First-principles data

[optPBE-vdW] zinc-blende mercuric sulfide, +2% biaxial strain in the (001) plane (remark: without LO-TO splitting): highest-frequency Γ mode without LO–TO splitting = 151 cm^-1; vs experiment: HgS (F-43m): highest zone-centre phonon 177 cm⁻¹ (film, optical spectra)
[LDA+U] ZnIn2TiO6 (R3, no. 146): average electronic part of the relative permittivity = 5.246, directionally averaged long-wavelength refractive index = 2.291, optical birefringence (extraordinary minus ordinary) = -0.112
[r2SCAN+D3(BJ)] ZnN6 (P2_1/c, no. 14), +0.75% uniaxial strain along [010] (remark: without LO-TO splitting): highest-frequency Γ mode without LO–TO splitting = 2281 cm^-1
[DFT-HSE06] Mg2ScAu (F-43m, no. 216) (remark: without LO-TO splitting): highest-frequency Γ mode without LO–TO splitting = 283 cm^-1
[DFT-HSE06] AuAg3 (I4/mmm, no. 139) (remark: without LO-TO splitting): highest-frequency Γ mode without LO–TO splitting = 154 cm^-1
[DFT-HSE06] Ti4Zn3 (P6/mmm, no. 191): mean atomic volume = 16 A^3/atom
[PET-OMat-S (machine-learned potential)] ZnHfSb (P4/nmm, no. 129): enthalpy of formation = -0.3 eV atom⁻¹
[DFT-r2SCAN] ordered Cd0.75Hg0.25SbAs (R3m, no. 160), +4.5% biaxial strain in the (0001) plane, other dimensions held: lowest zone-center optical phonon frequency (negative if imaginary) = 29.74 cm^-1